Simulation summary

At the r2SCAN level, Cu9In2Ge [P4/mmm] ((110) plane strained biaxially by -1%) shows a unit cell dimension a of 3.769 angstrom, a cell length c of 11.13 angstrom, a ρ of 9.182 g/cm³, a mean nearest-neighbor separation of 2.598 angstrom, a shortest In nearest-neighbour distance of 2.640 angstrom and a longest In bond length in the first coordination shell of 2.702 angstrom. According to r2SCAN, SnGe2Si3N8 [Pm] has a unit cell dimension a of 7.865 angstrom, a lattice parameter b of 3.040 angstrom, a cell length c of 7.985 angstrom, a ρ of 4.568 g/cm³, a mean nearest-neighbor separation of 1.771 angstrom and a β (conventional cell) of 118.8 deg. According to PBEsol, ScTi2Cr3 [P4/mmm] ((001) plane strained biaxially by +3.6%) (remark: doubtful) has a unit cell dimension a of 3.199 angstrom, a cell length c of 9.199 angstrom, a ρ of 5.232 g/cm³, a mean nearest-neighbor separation of 2.703 angstrom, a shortest Cr nearest-neighbour distance of 2.659 angstrom and a longest Cr bond length in the first coordination shell of 3.199 angstrom. When unstrained K2BaMnV2O8 (P-3m1) is measured, a = 5.734, c = 7.386 Å (293 K, diffraction). At the r2SCAN level, K2BaMnV2O8 [P-3m1] (-1% biaxial strain in the (11-20) plane) shows a unit cell dimension a of 5.663 angstrom, a cell length c of 7.284 angstrom, a ρ of 4.073 g/cm³, a mean nearest-neighbor separation of 1.936 angstrom, a shortest V nearest-neighbour distance of 1.679 angstrom and a longest V bond length in the first coordination shell of 1.732 angstrom.